Relaxed structures from a DFT study of AlN (P63mc) with S on 6.25% of the N sites (3.0×10²¹ cm⁻³); periodic array of neutral dopants, at the undoped r2SCAN lattice

They can include metastable forms, forms that only their symmetry keeps from distorting, and reference structures, such as a clean host or a free molecule. Many lattices were held, and may come from another functional.

A doped cell (Al16N15S, net moment 1 μB), relaxed in r2SCAN on the undoped crystal's lattice:
{"group": "P3m1", "cell": {"a": 6.214, "c": 9.958}, "sites": [["Al", "1b", "1/3", "2/3", 0.2484], ["Al", "1b", "1/3", "2/3", 0.7518], ["Al", "1c", "2/3", "1/3", 0.032], ["Al", "1c", "2/3", "1/3", 0.495], ["Al", "3d", 0.1672, 0.3344, 0.0016], ["Al", "3d", 0.168, 0.3361, 0.4954], ["Al", "3d", 0.2768, 0.1384, 0.7352], ["Al", "3d", 0.3287, 0.1644, 0.253], ["N", "1b", "1/3", "2/3", 0.061], ["N", "1b", "1/3", "2/3", 0.5594], ["N", "1c", "2/3", "1/3", 0.3032], ["N", "3d", 0.168, 0.3361, 0.3081], ["N", "3d", 0.171, 0.342, 0.8137], ["N", "3d", 0.3278, 0.1639, 0.0646], ["N", "3d", 0.3342, 0.1671, 0.5485], ["S", "1c", "2/3", "1/3", 0.8074]]}
